Simulation summary

When the Ca2LaBiO6(11-20) surface (#148) (thickness t = 6.0 Å) is calculated with HSE06, the calculated band-gap energy is 3.0 eV.
Experimentally, GaN (P63mc) has a band gap of 3.34 eV. When rock-salt GaN is calculated with HSE06, the calculated band-gap energy is 1.9 eV.
We ran MS-B86bl on Mo2CSi (#187) and found that its calculated band-gap energy is 0.0 eV.
When a (11-20) film of BaSr2Cu (about 9 Å thick (on the ordered crystal's own axes), with Ca for the outermost Ba) is calculated with HSE06, the calculated band-gap energy is 0.0 eV.
We ran HSE06 on FeTi2O5 (#63) and found that its calculated band-gap energy is 1.9 eV.
When Ba4SeSTe2 (Pmm2) is calculated with HSE06 (remark: doubtful: the k-points may have missed a band edge, or a crossing of bands), the calculated band-gap energy is 2.3 eV.
We ran WC on Ti2OsRu3Si2 (#224) and found that its calculated band-gap energy is 0.0 eV.
We ran HSE06 on the (10-10) surface of TiCu2 (P6/mmm) (14.5 Å film) and found that its calculated band-gap energy is 0.0 eV.
We ran optPBE-vdW on the CaCu8As4(101) surface (#87) (thickness t = 7.1 Å) and found that its calculated band-gap energy is 0.0 eV.
When Cu2In5GaP4S4 (I-42m) is calculated with HSE06, the calculated band-gap energy is 1.2 eV.
When the Hf2N(010) surface (#58) (thickness t = 10.9 Å) is calculated with HSE06, the calculated band-gap energy is 0.0 eV.
When the Ta3NbV(100) surface (#12) (thickness t = 19.8 Å) is calculated with mBEEF, the calculated band-gap energy is 0.0 eV.
As measured, Ba2CaWO6 (I4/m) has a band gap of 3.6 eV (powder, diffuse reflectance). When Ba2CaWO6 (#225) is calculated with HISS+SOC, the calculated band-gap energy is 5.0 eV.
We ran LAK on CsKO8BrCl (R3m) and found that its calculated band-gap energy is 4.5 eV.
We ran HSE12s on the InAl2As3(110) surface (#36) (thickness t = 12.3 Å) and found that its calculated band-gap energy is 2.0 eV.
We ran r2SCAN+SOC on the (11-20) surface of VMo2C2 (R-3m) (10.3 Å film) and found that its calculated band-gap energy is 0.0 eV.
In experiments on GdNbO4 (C2/c), the optical gap is 4.93 eV (from a fit that allows for excitons, at an unstated temperature, by diffuse reflectance, on a powder). When GdNbO4 (C2/c) is calculated with PBEsol, the calculated band-gap energy is 3.3 eV.
We ran r²SCAN on the (100) surface of Au9Sn (C2/m) (14.0 Å film) and found that its calculated band-gap energy is 0.0 eV.
We ran HSE06 on CaSnZnCdO4 (#6) and found that its calculated band-gap energy is 1.6 eV.
When ScTaO4 (#30) is calculated with mBJ, the calculated band-gap energy is 4.9 eV.
We ran M06-SX on Mg3SiO (Imma) and found that its calculated band-gap energy is 0.0 eV.
We ran HSE06 on the (110) surface of Rh8Cu (I4/mmm) (11.3 Å film) and found that its calculated band-gap energy is 0.0 eV.
When Al6As5Se (C2/m) is calculated with r²SCAN, the calculated band-gap energy is 0.0 eV.
When monoclinic AlNbO4 is calculated with SCAN, the calculated band-gap energy is 4.1 eV.
When the (010) surface of In3Al2P3Sb2 (Cm) (6.3 Å film) is calculated with HSE06, the calculated band-gap energy is 1.0 eV.
When In6BiSb2Se3 (#12) is calculated with LDA, the calculated band-gap energy is 0.0 eV.
We ran HSE06 on the Sc4TiO4Se4(001) surface (#12) (thickness t = 16.2 Å) and found that its calculated band-gap energy is 0.0 eV.
When Ga2VPO8 (#81) is calculated with LDA+U, the calculated band-gap energy is 3.8 eV.
When a 2D sheet of TiSnPtSe6 (#149) (2 monolayers) is calculated with HISS+SOC, the calculated band-gap energy is 1.1 eV.
We ran TM on a (001) thin film of CrRh2 (thickness ≈ 11 Å, W substituted for the outermost Cr) and found that its calculated band-gap energy is 0.0 eV.
When the Ca2CdBi2(100) surface (#36) (thickness t = 9.5 Å) is calculated with r²SCAN, the calculated band-gap energy is 0.6 eV.
We ran HISS on a (100) thin film of YAl3O6 (approximately 10 Å thick, indexed in the ordered unit cell, with Sc on the outermost Al sites) and found that its calculated band-gap energy is 2.6 eV.